DFT results

Crystal  Space group  Case  Functional  Result  experiment
ScW₂B₄  Immm, orthorhombic  -  r²SCAN  compression modulus 293 GPa  -
LiBa₂Zr(PO₄)₃  P6₃, hexagonal  -  HSE  highest Γ-point phonon frequency without LO–TO splitting (HSE06) 1246 cm⁻¹; IR intensity of the strongest mode (HSE06) 4682 km/mol per formula unit; ΣI_IR/V (all modes, HSE06) 57.57 km/mol per Å³; fraction of the total IR intensity in the strongest line (HSE06) 29 %; frequency ω of the mode with the highest IR intensity at the HSE06 level 977 cm⁻¹  -
ordered Sn₀.₃₇₅Ge₀.₅Si₀.₁₂₅  C2, monoclinic  -  Boltzmann equation in r²SCAN+rVV10  fraction of the phonon thermal conductivity carried by interband tunneling at 300 K (r2SCAN BTE) 1.00 %; lattice thermal conductivity anisotropy ratio κ_max/κ_min at 300 K (BTE, r2SCAN) 1.06; minimum principal component of κph(300 K) from the BTE at the r²SCAN level 17.97 W/m-K; mean relative phonon linewidth at 300 K (BTE, r2SCAN) 0.50 %; isotropically averaged lattice contribution to the thermal conductivity at 300 K (vdW-corrected r2SCAN) 18.4 W/m-K  -
Hg₂AsO₃  P3̄1m, trigonal  -  r²SCAN with independent particles and HSE06's gap  polarization anisotropy of the absorption onset 1.07 eV; independent-particle electronic dielectric constant 5.17; theoretical maximum solar cell efficiency for a film 500 nm thick 17.4 %  -
PdGeS  P2₁3, cubic  temperature: 600, bands: hse06, carriers: holes, doping: 19  phonons at Γ and the response to a field (r²SCAN+rVV10)  static dielectric constant εs (AMSET input) 33.1; effective phonon energy for polar optical scattering 31 meV  -
SiN₂  P6̄m2, hexagonal  -  r²SCAN  theoretical energy gap 1.43 eV  -
KNb₃O₆F₃  C2, monoclinic  start: r²SCAN  G0W0 from r²SCAN  G_0W_0(r²SCAN) QP spectral weight Z at the Fermi energy 0.58; quasiparticle band narrowing at the Fermi energy (G₀W₀ on top of r²SCAN) 5 %; occupied band width W_occ (G0W0 starting from r²SCAN) 0.40 eV  -
Li2Zn3O4  I-43m  -  r²SCAN  volume 10.7 Å³/atom  -
K₂Cu₂(SeO₃)₃  P2₁/c, monoclinic  -  r²SCAN+U  site magnetic moment (max.) 0.72 μ_B; magnetic polarization J 0.00 T; E(lowest non-FM order) − E(FM) -11 meV per magnetic atom  -
BiSiTe₃  R3̄, rhombohedral  temperature: 900, bands: hse06, carriers: holes, doping: 19  strained cells' stresses (r²SCAN+rVV10)  longitudinal modulus used as AMSET input 41 GPa  -
Sc₂GeSb  Cmcm, orthorhombic  -  r²SCAN  shear modulus 45 GPa; Young's modulus (Y) 113 GPa  -
cubic SrGeO₃  -  -  r²SCAN  compression modulus 193 GPa  bulk modulus = 194 GPa (powder X-ray diffraction in a diamond anvil cell)
Po3Se4  C2/c  -  r²SCAN+rVV10  rms Fermi velocity 6.06 10⁵ m/s; minimum plasma energy ħω_p over all directions 2.56 eV; ρ × λ 24.1 10⁻¹⁶ Ω m²; (ρλ)_min (best transport axis) 16.8 10⁻¹⁶ Ω m²; ρλ figure of merit along the least favorable axis 41.7 10⁻¹⁶ Ω m²; plasma frequency ωp along a 2.56 eV  -
Ba₂CuTeO₆  Cmc2₁, orthorhombic  -  r²SCAN+U  ΔEf -2.10 eV/atom  -
monoclinic WO₃  P2₁/c, monoclinic  -  HSE  theoretical energy gap 2.93 eV  band gap = 2.6 eV
Ti₂Nb₂W₃Si₄N₁₃  P3m1, trigonal  -  r²SCAN  volume 10.5 Å³/atom  -